PBEsol gives Ag1 Au2 In2 Ni1 (space group No. 115) a computed band-gap energy of 0.0 eV. LDA gives Sb2O2Se (space group I4/mmm) a formation energy per atom of -1.1 eV per atom. r2SCAN predicts that Fr4K2I5Br (space group C2/m) has an average volume per atom of 54 Å³/atom. r2SCAN predicts that Pd1 Zr8 (space group No. 139) has a density of states N(E) averaged over approximately E_F ± 0.2 eV of 1.383 states/eV per atom, a Hill shear modulus of 18.78 GPa, an E_Hill of 53.00 GPa, a C11 of 108.8 GPa, a C12 of 102.0 GPa and a C13 of 85.28 GPa. rigid-ion Morse (force field) predicts that ordered Sr0.5Ca0.5ZrO3 (space group No. 44) (remark: without LO-TO splitting) has a highest Γ-point phonon frequency of 928 cm⁻¹. PBEsol predicts that CaAg2TiS4 (space group I-4) has a CBM effective mass of 0.99 m₀. LDA predicts that titanium mononitride (TiN) (space group No. 221) has a magnetic moment per atom of 0.0 μB per atom. r2SCAN+rVV10 predicts that Ga1 S1 Sb3 Te5 (space group No. 160) (at p = 2 GPa) has a volumetric strain of -5.026 %. PBEsol predicts that ordered In0.2Ga0.2Al0.6N (space group No. 44) has a CBM effective mass of 0.24 m₀. r2SCAN predicts that ordered Ca0.25Sr0.75S (space group No. 123) has a K_0 of 54 GPa. rVV10 predicts that Ge1 Hf2 S4 Se2 (space group No. 8) (-1.5% strain applied along the [010] axis) has a strain energy E_s of 1.911 meV atom⁻¹ and a uniaxial stress (tension positive) of -1.727 GPa. MACE-MPA-0 (machine-learned potential) gives C1 Si3 Sn4 (space group No. 156) (+0.75% (0001) biaxial strain) a lowest ω_opt(Γ) (< 0 if imaginary) of 43.57 cm⁻¹. PBEsol gives Al3 Co5 (space group No. 229) a C44 of 130.2 GPa, a max. atomic spin moment m_s of 1.679 μ_B, a Poisson's ratio (Hill) of 0.333, a longitudinal sound speed in the polycrystalline material of 6.402 km/s, a polycrystalline shear wave velocity of 3.204 km/s and a Debye characteristic temperature from elastic data of 479.8 K. r2SCAN gives B1 In3 N2 P2 (space group No. 156) an average volume per atom of 17 Å³/atom. vdW-DF gives Ag1 Al4 Mg1 (space group No. 12) (+2.4% (001) biaxial strain) a computed band-gap energy of 0.0 eV. HSE06 predicts that F6 Pb1 Pt1 (space group No. 148) has a computed lowest direct band-gap energy E_dir of 4.491 eV and a hole effective mass m_h* harmonically averaged over directions of 2.756 m₀. LDA gives In1 S3 Si1 (space group No. 162) (+0.5% (0001) biaxial strain) (remark: without LO-TO splitting) a highest Γ-point phonon frequency of 573 cm⁻¹. r2SCAN gives La1 O6 Pb1 Sb1 (space group No. 149) (at p = 15 GPa) a lowest ω_opt(Γ) (< 0 if imaginary) of -41.84 cm⁻¹, an average high-frequency dielectric constant of 4.082, an orientationally averaged refractive index in the long-wavelength limit of 2.020 and a double refraction (n_e − n_o) of -0.142. As measured, LiO (P63/mmc) has a volume of 8.47 Å³/atom (diffraction). PBEsol gives LiO (space group P42/mnm) an average volume per atom of 10 Å³/atom. vdW-DF-C09 predicts that Al1 In1 Mg1 O4 (space group No. 160) (-1% strain applied along the [0001] axis) has a computed band-gap energy of 2.6 eV. PBEsol gives half-Heusler LuNiSb (space group F-43m) a K_0 of 107 GPa. PBEsol predicts that Al1 Pt2 Sr1 Zn1 (space group No. 119) has a lowest ω_opt(Γ) (< 0 if imaginary) of 86.40 cm⁻¹, a phonon resistivity ρ_ph perpendicular to c at T = 300 K of 10.87 μΩ·cm, a ρ_ph(300 K) along c of 11.59 μΩ·cm, a dimensionless electron–phonon coupling λ_el-ph of 0.314 and an electron mean free path at 300 K of 12.18 nm. PBEsol predicts that Al5 Ga1 Sb6 (space group No. 156) (remark: without LO-TO splitting) has a highest Γ-point phonon frequency of 326 cm⁻¹. optB88-vdW gives Hf2SnS6 (space group P-3m1) (at 1.5 GPa) an average volume per atom of 22 Å³/atom.